LaZnGe2Si in I4mm
functional: r²SCAN+SOC
enthalpy of formation: -0.37 eV atom⁻¹

cubic LiHfPtTl in F-43m
functional: DFT-r2SCAN
hole effective mass mh* harmonically averaged over directions: 0.459 mₑ

tetragonal LuCo2Ge2 in I4/mmm
functional: DFT-r2SCAN
frequency of the lowest Γ-point optical mode (negative values denote imaginary frequencies): 104.2 cm^-1

triclinic HfZrTiTeS5 in P1
functional: HSE06+D3(BJ)
remark: doubtful
average electron effective mass: 0.54 mₑ

monoclinic Mg4ZnS2TeSe2 in Cm
functional: DFT-r2SCAN
static dielectric constant κ: 7.4

tetragonal WCoCuAl in P4mm
functional: DFT-r2SCAN
calculated energy band gap: 0.00 eV

tetragonal VAu4 in I4/m
functional: DFT-PBEsol
remark: not the ground state
atomic volume: 16.3 Å³ per atom

Ca3SiO in Imma, -1.2% uniaxial strain along [010]
functional: r²SCAN+D4
atomic volume: 20.4 Å³ per atom
expt.: unstrained Ca3SiO (Pnma): volume = 20.98 Å³/atom (diffraction)

rhombohedral Ta2Nb3Ge in R-3m
functional: DFT-PBEsol
atomic volume: 17.4 Å³ per atom

YGaCO in R-3m, on the lattice of ScGaCO
functional: DFT-HSE06
calculated minimum direct energy gap: 2.445 eV

trigonal MgAu2AgAl2 in P-3m1
functional: DFT-r2SCAN
density of states N(E) averaged over approximately EF ± 0.2 eV: 0.217 states/eV per atom
Drude plasma energy ħω_p averaged over directions: 7.342 eV
ħω_p,ab: 7.479 eV
unscreened plasma frequency along c: 7.059 eV
ρ × λ (directional average): 11.46 10⁻¹⁶ Ω m²
bulk resistivity × MFP, basal plane: 11.02 10⁻¹⁶ Ω m²

monoclinic K2AlGaS4 in C2
functional: DFT-r2SCAN
⟨ε∞⟩: 3.435
polarization-averaged long-wavelength refractive index: 1.853

rhombohedral calcium titanate in R-3, on the lattice of CaZrO3
functional: DFT-r2SCAN
static dielectric constant κ: 27.5
expt.: unstrained CaTiO3 (Pnma): static permittivity = 175 (ceramic, microwave frequency)

Ba2RuH6 in Fm-3m
functional: DFT-HSE06
frequency of the lowest Γ-point optical mode (negative values denote imaginary frequencies): 100.5 cm^-1

alpha-mercury sulfide, +3% biaxial strain in the (0001) plane, other dimensions held
functional: rev-vdW-DF2
remark: without LO-TO splitting
maximum zone-center phonon frequency (no LO-TO splitting): 327 cm^-1
expt.: unstrained HgS (cinnabar, P3121): highest zone-centre phonon = 347.6 cm⁻¹ (powder, Raman spectroscopy)

trigonal Cd3ZnS2Te2 in P3m1
functional: DFT-r2SCAN
hole effective mass mh* harmonically averaged over directions: 0.319 mₑ

Ba3Lu4O9 in R32
functional: vdW-DF-cx
remark: doubtful: it includes the strain energy of another functional's geometry
enthalpy of formation: -3.56 eV atom⁻¹

tetragonal Zr2SiGeO8 in I-4m2, +2% biaxial strain in the (110) plane
functional: r²SCAN+D3(BJ)-ATM
⟨ε∞⟩: 4.053
polarization-averaged long-wavelength refractive index: 2.013

cubic Li8PoTe3 in Pm-3m
functional: DFT-PBEsol
hole effective mass mh* harmonically averaged over directions: 0.418 mₑ
isotropic shear modulus μ (Hill approximation): 17.97 GPa
VRH Young's modulus: 43.94 GPa
Γ-point frequency of the computational cell's topmost phonon branch: 394.9 cm^-1
enthalpy of mixing ΔH_mix from the Fm-3m end members Li2Po and Li2Te: 1.637 meV per atom
VRH Poisson's ratio: 0.222

Sr2Y2CuAgSe6 in Amm2
functional: DFT-HSE06
calculated energy band gap: 2.07 eV

monoclinic InAl7N5AsP2 in Pm
functional: DFT-HSE06
enthalpy of formation: -0.70 eV atom⁻¹

D03 triiron silicide, -0.8% uniaxial strain along [001]
functional: DFT-HSE06
calculated energy band gap: 0.00 eV
expt.: unstrained Fe3Si (Fm-3m): band gap = 0 eV (metallic, no gap)

rhombohedral Na2MoBr6 in R-3
functional: rVV10
remark: without LO-TO splitting
maximum zone-center phonon frequency (no LO-TO splitting): 220 cm^-1

Mg3ZnZr4Bi4 in I4mm
functional: DFT-r2SCAN
density of states N(E) averaged over approximately EF ± 0.4 eV: 0.426 states/eV per atom